Computed values

* spinel ZnFe$_2$O$_4$: HSEsol atomic volume 10 Å^3/atom [observed: volume 10.74 Å³/atom (diffraction)]